Computed values

honeycomb layered Co2Na3O6Sb | DFT-r2SCAN | formation energy from the elements: -1.62 eV/atom
chalcopyrite As2SiZn in I-42d | DD-RSH-CAM with spin-orbit coupling | theoretical excess of the smallest direct bandgap over the fundamental bandgap at the DD-RSH-CAM level: 0.00 eV
SrZn3Ga in I-4m2, (100) surface | DFT-r2SCAN | workfunction: 3.70 eV
AgCdHf2 in P4mm | DFT-r2SCAN | magnetic moment: 0.00 μ_B/atom
Ba3O9Ru2Sr in C2/c, (110) surface plane | DFT-r2SCAN (remark: perhaps lowered by a distortion) | surface energy: 1.00 J/m^2
GeMgO6Te in P42nm, (111) surface plane | r²SCAN+rVV10 (remark: may be polar) | surface energy: 1.70 J/m^2
Ca3Bi2Te6 in R-3m | DFT-HSE06 | theoretical minimum direct band gap: 1.35 eV
CaAg2 in Imma, neutral Ca vacancy, Ca-rich | DFT-r2SCAN | formation energy E_f: 2.43 eV
FeO4RhZn in Imma, start: r²SCAN | DFT (r²SCAN) | starting DFT (r2SCAN) gap for G0W0: 0.63 eV
O3SrZr in Cmcm, (010) surface plane | DFT-r2SCAN | surface energy: 1.27 J/m^2
Li5O5Ta in C2/m, start: r²SCAN | GW (G0W0@r²SCAN) | theoretical bandgap energy: 6.44 eV
AlFeSi2 in Cmcm | DFT-r2SCAN | crystallographic density Dx: 4.51 g/cm3 | energy relative to competing phases: 68 meV per atom | cohesive energy: 4.56 eV/atom | density of states at the Fermi energy: 0.37 per eV per atom
O4ScV in P-1 | r²SCAN+U | magnetic moment: 0.00 μ_B/atom
ordered CuGa0.5Al0.5Te2 in I-4 | DFT-HSE06 | mean atomic volume: 27.7 Å3/atom
Al2CaO4 in Cmcm | DFT-HSE06 | Heyd–Scuseria–Ernzerhof (HSE06) bulk modulus B: 198 GPa | HSE06 shear modulus G: 120 GPa | Young's modulus E from the HSE06 hybrid functional: 300 GPa
Ge64Y in P-43m, (210) surface plane | DFT-r2SCAN | surface energy: 1.02 J/m^2
Cd3STe2 in P3m1, Ti(Cd) defect | the study of a defect (r²SCAN+rVV10, against HSE06's band edges) | formation energy of the defect with the Fermi level at mid-gap, under growth conditions that favour it: 1.36 eV
Cd2CuInS4 in I-42m, neutral Va(Cu) defect, Cu-rich | DFT-r2SCAN | formation energy E_f: 0.90 eV
Al8GeO14 in Pmc21 | DFT-r2SCAN | magnetic moment: 0.00 μ_B/atom
Hf2Ru3Sb2 in R3m | r²SCAN+rVV10 | crystallographic density Dx: 11.96 g/cm3 | energy relative to competing phases: -55 meV per atom | cohesive energy: 6.26 eV/atom
ordered Hf0.5Zr0.5 in P4/mmm | DFT-r2SCAN | bulk modulus B0: 96 GPa
kesterite CdCu2GeSe4 | DFT-r2SCAN | bulk modulus B0: 63 GPa
Ag8Al4Sr in I4/mmm | DFT-r2SCAN | bulk modulus B0: 88 GPa
FSSm in P4/nmm | DFT-HSE06 (remark: 4f levels left out) | theoretical minimum direct band gap: 2.14 eV [measured: band gap = 2.53 eV (optical absorption edge)]